How well do first-principles methods describe C5H5O2N3 (P21/m)?

### Volume
| source | value | notes |
|---|---|---|
| r2SCAN+rVV10 | 9.14 Å³/atom | calculated |
| experiment | 9.69 Å³/atom | 150 K, diffraction |